CdLaAu2Zn2 (P-3m1), +2.25% uniaxial strain along [11-20] by r2SCAN -> avg. transverse strain εT -0.783 %
SnTl₄Se₈ (R3m, No. 160) by PET-MAD-S 1.6 (machine-learned potential) -> formation energy -0.2 eV atom⁻¹
RhK₂CsO₂ (I4/mmm, No. 139), +3% (001) biaxial strain by SCAN+rVV10 -> magnetic moment 0.3 μ_B/atom
C₂H₄N₄ (P2₁/c, No. 14), pressurized to 1 GPa by rVV10 -> cell volume per atom 10 A^3/atom; vs measured: C2H4N4 (P21/c) at ambient pressure: volume = 8.89 Å³/atom (293 K, diffraction)
CdZnFr₂As₂ (P-6m2, No. 187), +1.5% (0001) biaxial strain by HSEsol+SOC (remark: doubtful: the gap is so narrow that the bands may be crossed or inverted) -> calculated smallest direct gap 0.021 eV
Cd₄SeSTe₂ (Aem2, No. 39) by PET-MAD-S 1.6+D3(BJ) (machine-learned potential) -> minimum optical phonon frequency ω_min at the Γ point (imaginary modes negative) 29.21 cm^-1
Ga₃InN₃Sb (Cm, No. 8), lattice fixed to that of InAl₃N₃Sb by HSE12s -> calculated bandgap 0.0 eV
Al₅N₄P (I-4m2, No. 119) by PBEsol -> cell volume per atom 12 A^3/atom